Calculated properties

Within PBE, a nanosheet of vanadium(IV) telluride (VTe<sub>2</sub>) (+2.25% uniaxial strain in its plane, at right angles to a shortest lattice vector, other dimensions held) is found to have a work function of 4.63 eV.
Within PBE, Y4GaAlSb6 (Pm) is found to have a volume of 30.4 Å³ per atom.
In<sub>3</sub>P<sub>2</sub>As (P3m1) (P3m1 order with 33% unlike pairs) was studied in PBE0@PBE, where its theoretical band gap equals 1.75 eV.
Within PBEsol, PbSiGe<sub>2</sub> (P-4m2) is found to have a lattice constant a of 4.152 Å, a lattice constant c of 6.005 Å, a density of 6.104 g/cm³ and a mean distance to the nearest neighbour of 2.512 Å.
Within HSE06@PBE, SnGeS4 (P2/m) (+6.75% shear strain between [010] and [001]) is found to have a theoretical band gap of 1.29 eV.
NaAgCl<sub>2</sub> (P4/mmm) was studied in PBEsol, where its formation energy equals -1.14 eV per atom.
Within PET-OMat-S (machine-learned potential), YLiSi (P-62m) (-3.6% biaxial strain in the (0001) plane) is found to have a volume of 19.1 Å³ per atom.
Within PBEsol, CdZnS2 (P63mc) (+1% biaxial strain in the (10-10) plane) is found to have a lattice constant c of 13.19 Å, a density of 4.536 g/cm³, a mean distance to the nearest neighbour of 2.380 Å, a shortest distance from S to its first shell of neighbours of 2.325 Å, a longest distance from S to its first shell of neighbours of 2.525 Å and a strain normal to the (10-10) plane of -1.026 %.
Within PBE, ordered Hf<sub>0.5</sub>Zr<sub>0.5</sub>O<sub>2</sub> (P-4m2) (at 6 GPa) is found to have a change in volume of -3.226 %.
Ge<sub>3</sub>Si<sub>11</sub> (R3m) was studied in PBEsol, where its lattice constant a equals 3.875 Å, its lattice constant c equals 66.38 Å, its density equals 3.040 g/cm³, its mean distance to the nearest neighbour equals 2.362 Å, its shortest distance from Ge to its first shell of neighbours equals 2.380 Å and its longest distance from Ge to its first shell of neighbours equals 2.445 Å.
BAlAsSb (R3m) was studied in r2SCAN, where its electron effective mass equals 0.33 electron masses.
sphalerite-type cadmium(II) telluride (+2% biaxial strain in the (111) plane) was studied in PBE, where its volume equals 37.2 Å³ per atom. In experiments on unstrained CdTe (F-43m), the volume is 34.01 Å³/atom (diffraction).
SnGeSb<sub>4</sub>Se<sub>8</sub> (Cm) was studied in HSE06@PBE, where its theoretical smallest direct gap equals 0.506 eV.
monoclinic Ge4SSeTe2 (Pm) was studied in optB88-vdW (remark: without LO-TO splitting), where its highest zone-center phonon equals 277 cm⁻¹.
WNb<sub>3</sub> (P4/mmm) (+1.6% biaxial strain in the (100) plane) was studied in PBE, where its theoretical band gap equals 0.00 eV.
rock-salt CsCl (Fm-3m) was studied in PBEsol, where its density equals 3.413 g/cm³, its mean distance to the nearest neighbour equals 3.447 Å, its lattice constant a equals 6.894 Å and its mean distance from the Cs site to its 6 nearest neighbours equals 3.447 Å. Experiment gives it a density of 3.23 g/cm³ (halite type, high-temperature phase) and a = 7.11 Å (β (B1, rock-salt), high-temperature phase, above 730 K).